First-principles data

[DFT (LDA)] C5H8N4O4 [Cc], at 6 GPa: electron band mass = 3.39 m_e
[HISS] C8H8OS2 [P-1], +1% biaxial strain in the (001) plane: electron band mass = 3.98 m_e
[GLLB-SC] zinc-blende cadmium selenide: electron band mass = 0.09 m_e; vs observed: CdSe (F-43m): electron mass = 0.119 m_e (film, doped, 10.5 nm, 4.2 K, cyclotron resonance)
[DFT-PBEsol] Au4CoSn2S7 [C2] (remark: not the ground state; doubtful: the gap is so narrow that the bands may be inverted): electron band mass = 1.26 m_e